Calculated properties

compound	space group	case	measured	method	remark	result
ZnInAlS4	R3m	(11-20) surface, 5.9 Å film	-	HSE06	doubtful: the cells may differ in a second way, such as a distortion that only some of them made, so their differences needn't come from the stated change	calculated E$_g$^dir 2.423 eV
Mo$_2$WS$_6$	-	2D form	-	HSE06	-	EA 4.00 eV
orthorhombic NbTiSi$_4$	Amm2	-	-	MACE-MPA-0 (machine-learned potential)	-	mean atomic volume 14.6 Å^3/atom
orthorhombic NbTa$_6$C$_7$	Immm	Hf dopant on a Ta site (site 3 of 3), Hf doping level: 16.7%	-	r²SCAN	-	electronic density of states near the Fermi level (within about 0.4 eV) 0.293 states/eV per atom
tetragonal BiLaOSe$_2$	P4/nmm	(100) surface, 8.2 Å thick film	-	revPBE	doubtful: it includes the strain energy of another functional's geometry	surface energy γ 0.29 J m⁻²
trigonal GeBi$_4$Te$_7$	P$\bar{3}$m1	Sb dopant on a Te site (site 2 of 4), substitution level 1/21	-	r²SCAN+rVV10	doubtful: it includes the strain energy of another functional's geometry	substitution energy E$_{sub}$ 1.28 eV
CsCl-type RuAl	-	-	a = 2.992 Å (quoted from Fleischer et al.)	PBEsol	-	cell parameter a 2.980 Å
rock-salt TiN	Fm-3m	(001) surface, 6.4 Å film	-	PW91	doubtful: it includes the strain energy of another functional's geometry	surface energy γ 1.26 J m⁻²